According to PET-OMat-S (machine-learned potential), ZrTiSiGe [Pm] has a V/N of 17.1 Å³/atom. At the PET-OMAD-S (machine-learned potential) level, MgAl$_{2}$Nb$_{6}$C$_{3}$ [Cm] shows a V/N of 14.7 Å³/atom. At the PET-OMAD-S (machine-learned potential) level, hexagonal AuKCl2 [P63/mmc] shows a V/N of 37.3 Å³/atom. According to vdW-DF3-opt1, SrNb2O6 [P-31m] has a V/N of 14.2 Å³/atom. Measurements on SrNb2O6 (P21/c) find a volume of 13.18 Å³/atom (diffraction). According to SevenNet-0 (machine-learned potential), FePtNi [C2] has a V/N of 12.8 Å³/atom. According to PBEsol, HfMoS$_{2}$TeSe [Imm2] has a V/N of 22.1 Å³/atom. According to HSE06, In$_{2}$Al$_{2}$As$_{3}$Sb [Cm] has a V/N of 26.9 Å³/atom. At the PET-OMat-S (machine-learned potential) level, YMnVSi2 [I-4m2] shows a V/N of 15.8 Å³/atom. According to r²SCAN, BaPd$_{2}$GaSb [P4/nmm] has a V/N of 22.9 Å³/atom. According to HSE06, BaPtSn$_{3}$ [Fmm2] has a V/N of 26.9 Å³/atom. According to HSE06, Sr2CdSb2 [Cmc21] has a V/N of 34.1 Å³/atom. At the HSE06 level, γ-MoC [P-6m2] shows a V/N of 10.1 Å³/atom. At the SevenNet-0 (machine-learned potential) level, CsNaMg$_{2}$Sb$_{2}$ [C2/m] shows a V/N of 33.7 Å³/atom. According to r²SCAN, V$_{3}$Fe$_{2}$ [P4/mmm] (remark: doubtful) has a V/N of 12.7 Å³/atom. According to PBEsol, LaPtSi [Fdd2] has a V/N of 21.6 Å³/atom. According to HSE06+D3, shcherbinaite (V$_{2}$O$_{5}$) has a V/N of 13.0 Å³/atom. Experimentally, it has a volume of 12.80 Å³/atom (292 K, diffraction). According to r²SCAN, Ti$_{2}$RuRh [Fm$\bar{3}$m] has a V/N of 14.5 Å³/atom. According to PBEsol, ordered InAs$_{0.5}$Sb$_{0.5}$ [P4/nmm] has a V/N of 25.5 Å³/atom. At the r²SCAN level, Ta$_{3}$TiC$_{2}$Sn$_{2}$ [P3m1] shows a V/N of 15.5 Å³/atom. At the r2SCAN0 level, tetragonal SnHgTl2Te4 [I-42m] shows a V/N of 33.4 Å³/atom. Measurements on it find a volume of 31.54 Å³/atom (175 K, diffraction). According to HSE06, Au$_{4}$Ag$_{3}$CdIn [Cm] has a V/N of 18.2 Å³/atom. At the r²SCAN level, La3Ni4Si2 [C2/m] shows a V/N of 19.6 Å³/atom. According to PBEsol, Zr$_{2}$CS MAX phase [P6$_{3}$/mmc] has a V/N of 15.0 Å³/atom. When Zr2CS (P63/mmc) is measured, the volume is 15.12 Å³/atom (diffraction). According to PBEsol, LiTiAlGa [Pmm2] has a V/N of 14.9 Å³/atom.